Within r2SCAN+rVV10, hexagonal lanthanum trichloride is found to have a calculated band gap of 4.43 eV. As measured, it has a band gap of 7.0 eV. ordered Mg₀.₂Cd₀.₈O (I-4) was studied in r²SCAN, where its calculated band gap equals 0.68 eV. ordered Hg₀.₅Zn₀.₅Se (Cm) was studied in r2SCAN+rVV10, where its calculated band gap equals 0.36 eV. V₃Te₂ (I4/mmm) was studied in r2SCAN+rVV10, where its calculated band gap equals 0.00 eV. Within r²SCAN, alpha-BIBO (C2) is found to have a calculated band gap of 4.42 eV. Measurements on it find a band gap of 4.55 eV (single crystal). ZnInGaSe₂S₂ (C2) was studied in r²SCAN, where its calculated band gap equals 2.01 eV. Within r²SCAN, BaLa₂O₄ (Cmcm) is found to have a calculated band gap of 3.06 eV. Ba4Mn3ZrO12 (R-3m) was studied in r2SCAN+U, where its calculated band gap equals 2.76 eV. praseodymium orthotantalate (P2₁/c) was studied in r²SCAN (remark: 4f levels left out), where its calculated band gap equals 4.11 eV. Within r2SCAN+rVV10, NbOI3 (C2) is found to have a calculated band gap of 1.00 eV. Within r²SCAN, TiSnO₄ (I-4m2) is found to have a calculated band gap of 2.77 eV. Within r2SCAN+U, FePdPt₂O₆ (Cmmm) is found to have a calculated band gap of 0.93 eV. Within r²SCAN, KBOC (R3m) is found to have a calculated band gap of 6.11 eV. ordered Sr₀.₅Ca₀.₅N (C2/m) was studied in r²SCAN, where its calculated band gap equals 0.72 eV. Bi3InS6 (Cmc21) was studied in r2SCAN+rVV10, where its calculated band gap equals 1.73 eV. Ba2YCu4O8 (Cmmm) was studied in r²SCAN, where its calculated band gap equals 0.00 eV. Within r2SCAN+rVV10, Rb2MnSe2 (Ibam) is found to have a calculated band gap of 2.46 eV. Dion–Jacobson RbSr₂Nb₃O₁₀ was studied in r²SCAN, where its calculated band gap equals 1.99 eV. Within r²SCAN, Y₅N (R-3m) is found to have a calculated band gap of 0.00 eV. Pr₂SiO₄(CN₂) (P-1) was studied in r²SCAN (remark: 4f levels left out), where its calculated band gap equals 4.26 eV. Within r2SCAN+U+rVV10, Tl₂MoCl₆ (I4/mmm) is found to have a calculated band gap of 0.93 eV. Within r2SCAN+rVV10, Te₂Se (R3m) is found to have a calculated band gap of 0.60 eV. NiCrF₆ (R-3) was studied in r2SCAN+U, where its calculated band gap equals 1.06 eV. Sr₅P₄ (Cmce) was studied in r2SCAN+rVV10, where its calculated band gap equals 1.03 eV. ordered CdSe₀.₅S₀.₅ (P-4m2) was studied in r2SCAN+rVV10, where its calculated band gap equals 1.21 eV. Within r²SCAN, CuPtO₂ (Pmna) is found to have a calculated band gap of 0.75 eV. Within r2SCAN+U, BiNiSbO₆ (P4₂nm) is found to have a calculated band gap of 0.60 eV. Within r2SCAN+rVV10, Y₂SeS₂ (Immm) is found to have a calculated band gap of 2.16 eV. Within r2SCAN+rVV10, CaHPO₄·2H₂O (Cc) is found to have a calculated band gap of 6.14 eV. Within r2SCAN+rVV10, Bi4Se3S3 (Pmc21) is found to have a calculated band gap of 1.38 eV. Within r2SCAN+rVV10, ordered Ba₀.₅Sr₀.₅As (P-62m) is found to have a calculated band gap of 0.56 eV. ZnBeSe₂ (P-4m2) was studied in r²SCAN, where its calculated band gap equals 3.01 eV.